First-principles data

TaNO (C2/m) | r²SCAN | V/N 13.5 Å3/atom [observed: volume = 13.51 Å³/atom (diffraction)]
CoCrGe2 (P21), uniaxial [001] strain of -3% | vdW-DF2 | net spin moment 0.26 μ_B/atom
Ga2PAs (Cm) | GFN1-xTB (tight binding) | Debye temperature ΘD from the average sound velocity 318.8 K
In4AlAs5 (R3m) | PET-MAD-S 1.6+D3(BJ) (machine-learned potential) | E_form -0.40 eV per atom
argutite (GeO2), (100) plane strained biaxially by +2%, remaining dimensions unchanged | PBE | theoretical minimum direct band gap 0.688 eV [observed: unstrained GeO2 (rutile, P42/mnm): band gap = 4.68 eV (10 K, optical absorption)]
BaCu (P63/mmc), +3.6% (11-20) biaxial strain | r²SCAN+D3(BJ) | N(E) within ~0.2 eV of EF 0.705 states/eV per atom
LaOBiS2 (P4/nmm), +1.5% uniaxial strain along [110], other dimensions held | r²SCAN+rVV10 | directional harmonic mean hole mass ⟨1/mh*⟩⁻¹ 0.258 m_0 | strain energy 2.600 meV atom⁻¹ | uniaxial normal stress (compression negative) 2.392 GPa
InAlO2 (R-3m), same cell size and shape as AgAlO2 | PBEsol | theoretical Eg 0.00 eV
TiN, +3% (001) biaxial strain | LDA | N(E) within ~0.2 eV of EF 0.416 states/eV per atom | average Fermi velocity 7.111 10⁵ m/s | strain energy 35.96 meV atom⁻¹ | average in-plane normal stress (+ tensile, − compressive) 19.20 GPa
ScNbO4 (P-4m2) | SCAN | V/N 10.5 Å3/atom
Co4Ni3Cu (Pmmm), uniaxial [010] strain of +3% | EAM (force field) | strain energy 3.473 meV atom⁻¹ | uniaxial normal stress (compression negative) 3.425 GPa
Au3Bi2 (P-3m1) | r²SCAN (remark: doubtful: it includes the strain energy of another functional's geometry) | E_form 0.08 eV per atom